DFT results

According to PET-OMAD-S (machine-learned potential), B4AsN3 in No. 215 has a shear modulus (Hill average) of 206.2 GPa, a Young's modulus (Hill average) of 490.9 GPa, a highest zone-centre vibration of the computed cell of 1126 cm⁻¹, an energy of mixing from BN and BAs in the F-43m structure of 669.5 meV/atom, a Poisson's ratio (Hill average) of 0.190 and a Vickers hardness (empirical estimate) of 31.14 GPa. At the PET-OMAD-S (machine-learned potential) level, KH in Fm-3m shows a volume of 22.0 Å³ per atom. In experiments on it, the volume is 23.15 Å³/atom (diffraction). At the DFT (PBEsol) level, chalcopyrite CdSiAs2 shows a volume of 23.8 Å³ per atom. According to DFT (PBEsol), cubic SrF2 in Fm-3m has a longitudinal speed of sound in a polycrystal of 5.244 km/s, a transverse speed of sound in a polycrystal of 2.814 km/s and an elastic Debye temperature of 371.4 K. Experimentally, SrF2 (Fm-3m) has a longitudinal speed of sound of 5.228 km/s (260 K, Hill average of single-crystal elastic constants), a transverse speed of sound of 2.844 km/s (fluorite, 300 K, Hill average of single-crystal constants, ultrasonic pulse) and a Debye temperature of 380 K. According to DFT (PBEsol), antifluorite Rb2S in Fm-3m has a Poisson's ratio (Hill average) of 0.307, a longitudinal speed of sound in a polycrystal of 3.110 km/s, a transverse speed of sound in a polycrystal of 1.640 km/s and an elastic Debye temperature of 163.5 K. At the PBE0 level, BaTe in No. 225 (keeping the PbTe lattice) shows a calculated smallest direct gap of 2.347 eV. According to Stillinger-Weber (force field), zinc-blende ZnS in No. 216 (+1.6% equibiaxial strain in (001), other strain components zero) has an energy relative to the unstrained cell of 4.834 meV/atom and a mean in-plane stress, positive in tension of 2.349 GPa. According to HSE06@PBE, Ba2GeO4 in No. 139 (keeping the Ba2SnO4 lattice) has a calculated band gap of 3.50 eV.